crystal; symmetry; system; theory; remark; result; experiment
europium hexaboride; Pm-3m, No. 221; -; vdW-DF-cx; -; magnetic moment 0.97 μB/atom; saturation moment per atom 1 μB (cubic hexaboride)
cubic barium titanate; -; -; revPBE; -; formation energy -2.91 eV/atom; BaTiO3 (P4mm): formation enthalpy -1659.8 kJ/mol (298 K)
Heusler InHfPd₂; -; -; LAK; -; formation energy -0.61 eV/atom; -
cubic copper nitride; -; -; vdW-DF-cx; without LO-TO splitting; highest zone-center phonon 665 cm-1; Cu3N (cubic anti-ReO3, Pm-3m): highest zone-centre phonon 629.1 cm⁻¹ (film, FTIR reflectivity and transmissivity)
Hg₃AsS₄Cl; P6₃mc, No. 186; r²SCAN-relaxed geometry; LC-ωPBE; -; calculated band gap 7.17 eV; optical gap 2.41 eV (taken as an indirect gap, at room temperature, from a Tauc plot of absorption, on a single crystal)
kagome-staircase nickel orthovanadate; -; -; B3LYP; -; bulk modulus 133 GPa; bulk modulus 139 GPa (orthorhombic, kagome staircase, 298 K, third-order Birch-Murnaghan fit, hydrostatic data to 7.6 GPa, high-pressure powder XRD)
γ-lithium aluminate; -; -; DFT-r2SCAN; -; formation energy -2.97 eV/atom; formation enthalpy -1190 kJ/mol (298 K, Kubaschewski's thermochemical tables)
corundum (alumina); -; -; r²SCAN0; -; static dielectric constant 9.5; static permittivity 9.9 (α, ceramic, at 1 GHz)
KInSe2; C2/c; -; optB86b-vdW; -; formation energy -0.91 eV/atom; -
chalcopyrite silver aluminum sulfide; I-42d, No. 122; -; BLYP; -; volume 22.8 Å³/atom; volume 20.80 Å³/atom (diffraction)
diniobium carbide; Pnma, No. 62; -; DFT-r2SCAN; -; volume 14.1 Å³/atom; -
TiCo₂Si; Fm-3m, No. 225; -; revPBE; -; lattice constant a 5.781 Å; a = 5.744 Å (powder XRD)
alpha-rhodium(III) oxide; -; -; DFT-r2SCAN; -; cohesive energy 4.77 eV per atom; -
Heusler GaFeCo₂; -; -; DFT-PBEsol; -; formation energy -0.23 eV/atom; formation enthalpy -103 kJ/mol (give or take 0.027, at 298 K, by direct synthesis calorimetry)
α-gadolinium; -; -; r²SCAN+D4; -; bulk modulus 38 GPa; bulk modulus 37.9 GPa (CRC handbook value)
rock-salt silver bromide; -; -; HSEsol; -; formation energy -0.45 eV/atom; formation enthalpy -99.5 kJ/mol, or -0.516 eV/atom (cubic, 293 K)